First-principles data

| Crystal | Symmetry | Theory | Calculated energy gap [eV] | measured |
|---|---|---|---|---|
| Co₃GaC | Pm3̄m, no. 221 | GGA-PBEsol | 0.00 | - |
| normal spinel Mg2SnO4 | Fd-3m | r²SCAN | 2.73 | - |
| BiGaGe₆O₁₆ | Pmmn, no. 59 | r²SCAN | 0.92 | - |
| Ta₈Ge | R3̄, no. 148 | r²SCAN | 0.00 | - |
| LiZn2InO4 | R-3m | HSE | 2.93 | - |
| TaRe₂Si | Fm3̄m, no. 225 | r²SCAN | 0.00 | - |
| BaSr2Cu2Sc2O5S2 | I4/mmm | HSE | 3.19 | BaSr2Cu2Sc2O5S2 (alloy, I4/mmm): band gap = 3.21 eV (diffuse reflectance) |
| Al₂Si₃C₄O | Cmc2₁, no. 36 | HSE | 3.42 | - |
| Hf2NiRu | Fm-3m | r²SCAN | 0.00 | - |
| Ba6Y2Ti4O17 | P63/mmc | r²SCAN | 3.22 | - |
| Ti10Sn2N5 | I4/mmm | r²SCAN | 0.00 | - |
| Ca₃CdHf₄O₁₂ | R3, no. 146 | HSE | 5.74 | - |